Calculated properties

- tetragonal SrCaVO₄ (No. 107): DFT (LDA) density of states within about 0.2 eV of the Fermi level 0.310 states/eV per atom, spin polarisation near the Fermi level 76.36 %, largest spin moment on one atom 0.552 μB
- 2H delafossite GaCuO₂: DFT (PBEsol) lowest optical phonon at the zone centre (negative if imaginary) 52.15 cm⁻¹, mean electronic relative permittivity 6.046, long-wavelength refractive index (mean over directions) 2.459
- ZrSiO4 (P4/nbm), +1.5% shear strain between [100] and [001]: HSE06@PBE computed band gap 5.48 eV [measured: unstrained ZrSiO4 (I41/amd): band gap 7.1 eV (estimate from synchrotron-excited luminescence spectra)]
- hexagonal close-packed lithium: DFT (LDA) (remark: without LO-TO splitting) highest zone-center phonon frequency 348 cm⁻¹
- tetragonal SrPdZnGe₂ (No. 119), uniaxial strain ε = +1.5% along [100]: DFT (PBE) lattice constant c 10.67 Å, density 6.539 g/cm³, mean distance to the nearest neighbour 2.732 Å, shortest distance from Zn to its first shell of neighbours 2.574 Å, longest distance from Zn to its first shell of neighbours 2.602 Å, mean transverse strain -0.344 %
- cubic Mo₂Co (No. 225), at p = 1.5 GPa: DFT (LDA) density of states within about 0.2 eV of the Fermi level 1.220 states/eV per atom
- hexagonal boron nitride (BN) (No. 187): GW (G0W0 from PBE) computed band gap 5.95 eV [measured: optical gap 6.04 eV (deep-UV cryogenic micro-photoluminescence of the exciton)]
- W2MoGeSi5 (Cm), -0.75% biaxial strain in the (001) plane: DFT (PBE) lattice constant a 12.06 Å, lattice constant b 4.557 Å, lattice constant c 4.598 Å, density 9.054 g/cm³, mean distance to the nearest neighbour 2.604 Å, shortest distance from Si to its first shell of neighbours 2.584 Å
- monoclinic Ru₃NiGeSi₃ (No. 6), with the lattice vectors of Pt₃NiGeSi₃: DFT (PBEsol) density of states within about 0.2 eV of the Fermi level 0.765 states/eV per atom
- trigonal Hf₂NbO₆ (No. 164): DFT (PBEsol) density of states within about 0.2 eV of the Fermi level 0.689 states/eV per atom
- GaAlAsSb (Pmm2), on the lattice of GaAlPSb: hybrid DFT (HSE06) computed band gap 0.99 eV
- Sn4Si4C5Ge3 (P3m1), -2.4% biaxial strain in the (0001) plane: r2SCAN+rVV10 density of states within about 0.4 eV of the Fermi level 0.146 states/eV per atom
- monoclinic K₄P₃Br₃ (No. 8): rev-vdW-DF2 computed band gap 1.46 eV
- trigonal Nb₂SSe₃ (No. 156): PBE+D3(BJ) density of states within about 0.2 eV of the Fermi level 0.913 states/eV per atom
- TaRhS₄, two-dimensional crystal: hybrid DFT (HSE06) ionization potential 6.34 eV
- 1T-SnSSe: PBEsol0 computed band gap 2.03 eV [measured: SnSSe (alloy, P-3m1): band gap 1.59 eV (nanostructure, diffuse reflectance)]
- cubic Ti₄Co₇Ge₆ (No. 229), at p = 2 GPa: DFT (PBEsol) volume 12.6 Å³ per atom
- rhombohedral ScBi₂FeO₆ (No. 146), (0001) plane strained biaxially by +2%, remaining dimensions unchanged: SevenNet-0 (machine-learned potential) energy relative to the unstrained cell 8.123 meV/atom, mean in-plane stress, positive in tension 4.638 GPa
- trigonal YGa₂BN₄ (No. 156), with the lattice vectors of ScGa₂BN₄: DFT (PBE) mean electron effective mass 0.27 electron masses
- trigonal Ce₂YScO₆ (No. 156), at p = 4 GPa: DFT (PBEsol) volume 13.1 Å³ per atom
- orthorhombic TiVSi₂ (No. 47): DFT (PBEsol) density of states within about 0.2 eV of the Fermi level 0.712 states/eV per atom, mean Fermi velocity 3.772 10⁵ m/s
- hexagonal tin dioxide (SnO₂) (No. 182): PET-OMat-S (machine-learned potential) volume 24.7 Å³ per atom [measured: SnO2 (P42/mnm): volume 11.91 Å³/atom (diffraction)]
- zinc-blende CuCl (F-43m), +1.5% uniaxial strain along [110]: DFT (PBE) lowest optical phonon at the zone centre (negative if imaginary) 127.3 cm⁻¹
- monoclinic Ag₂Cu₃InSn₂ (No. 6), sheared by +3% between the [001] and [010] axes: DFT (PBE) density of states within about 0.2 eV of the Fermi level 0.350 states/eV per atom, energy relative to the unstrained cell 1.355 meV/atom, shear stress 0.757 GPa
- Sn₂Pb₂S₃Te, two-dimensional crystal: SCAN (remark: doubtful: it includes the strain energy of another functional's geometry) formation energy -0.41 eV per atom
- Al2AsSb (R3m), +1.5% biaxial strain in the (0001) plane: mBJ computed smallest direct gap 0.945 eV
- CdCu3S4 (P3m1): SevenNet-0 (machine-learned potential) elastic constant C44 9.66 GPa, Poisson's ratio (Hill average) 0.415, longitudinal speed of sound in a polycrystal 4.432 km/s, transverse speed of sound in a polycrystal 1.693 km/s, elastic Debye temperature 212.7 K
- hexagonal MnCoGe (No. 194), +2% (0001) biaxial strain: DFT (PBEsol) lattice constant a 4.103 Å, lattice constant c 4.976 Å, density 8.538 g/cm³, mean distance to the nearest neighbour 2.409 Å, shortest distance from Co to its first shell of neighbours 2.369 Å, longest distance from Co to its first shell of neighbours 2.676 Å [measured: MnCoGe (hexagonal Ni2In-type, P63/mmc): a = 4.087, c = 5.316 Å (X-ray diffraction)]
- stannite Cu₂CdSnTe₄, at p = 0.5 GPa: DFT (PBEsol) change in volume -0.951 %
- BaSrReSnO6 (P3m1): DFT (PBE) formation energy -1.93 eV per atom
- orthorhombic CaSn (No. 63): DFT (PBE) longest distance from Ca to its first shell of neighbours 3.806 Å
- Ba2FeNbO6 (I4/mmm): DFT (PBEsol) largest spin moment on one atom 3.902 μB